| Formula | Symmetry | Case | Method | Remark | Theoretical E_g [eV] | experiment |
|---|---|---|---|---|---|---|
| cadmium zinc tin sulfide Cd12Zn3SnS16 | I-43m | - | r2SCANh | - | 1.59 | - |
| Mg7ZnAl8O8N8 | P1 | - | HSE06 | - | 4.21 | - |
| potassium tin selenide K2SnSe3 | P-1 | - | HSE06 | - | 2.61 | - |
| CdGaSbSe | Pca21 | - | r2SCAN+rVV10 | - | 0.81 | - |
| InAsTe3 | R3m | - | HSE06 | - | 0.42 | - |
| LaAl3O6 | C2/c | - | G0W0 with spin-orbit coupling | - | 6.88 | - |
| Sr3Se2O9 | P63/mmc | - | HSE06 | - | 3.95 | - |
| Mg2CdSe3 | Cc | - | DD-r2SCANH with spin-orbit coupling | - | 3.51 | - |
| V64SnSi31C32 | P-6m2 | - | r2SCAN | - | 0.00 | - |
| α-Ga2O3 | R-3c | - | HSE06 | - | 4.55 | band gap = 5.1 eV (α, corundum) |
| scandium oxide Sc5O6 | C2/m | - | r2SCAN | - | 0.00 | - |
| WSeS | P-3m1 | - | HSE06 | - | 1.39 | WSeS (P3m1): optical gap = 1.89 eV (film, 1 layer, 4 K, reflectance contrast and photoluminescence) |
| Cs2AgScCl6 | Fm-3m | - | r2SCAN+rVV10 | - | 3.58 | - |
| MgCd7O8 | P3m1 | - | HSE06 | - | 1.45 | - |
| Ti3Sn7O20 | Cmmm | - | r2SCAN | - | 2.37 | - |
| Ti4Sb2O11 | C2/c | - | HSE06 | - | 3.44 | - |
| silver zinc gallium sulfide AgZnGaS3 | Cm | - | HSE06 | - | 1.88 | - |
| cadmium zinc sulfide Cd2ZnS3 | Cc | - | HSE06 | - | 2.44 | - |
| La12Y11BiO24(O2)12 | Cm | start: r²SCAN | GW (G0W0@r2SCAN) | - | 5.68 | - |
| strontium silver oxide Sr5Ag2O8 | I4/mmm | - | HSE06 | - | 2.31 | - |
| potassium silver phosphide K2AgP | Cmcm | - | r2SCAN | - | 1.46 | - |
| Ba7TiW8O32 | P1 | - | B3LYP | - | 2.83 | - |
| calcium tin oxide Ca2Sn3O8 | C2/m | - | HSE06 | - | 4.37 | - |
| cesium scandium sulfide CsScS2 | P63/mmc | - | HSE06 | - | 2.69 | - |
| (SF6)7(PF6) | Im-3m | - | HSE06 | - | 0.00 | - |
| Hg5In2S8 | C2 | - | HSE06 | - | 1.18 | - |
| Ag3(NO3)Se | P213 | - | HSE06 | - | 2.26 | - |
| DySbTe3 | R3m | - | HSE06 | 4f levels left out | 1.10 | - |
| intermetallic Ce2Ni3Ga5 | Ibam | - | r2SCAN | - | 0.00 | - |
| thorium hafnium nitride ThHf2N4 | Cmcm | - | HSE06 | - | 0.44 | - |
| Ag2Ga2SeS3 | C2 | - | an optimally tuned hybrid with spin-orbit coupling | - | 2.34 | - |
| CsAsSe3 | P21 | - | DD-RSH-CAM with spin-orbit coupling | - | 2.47 | - |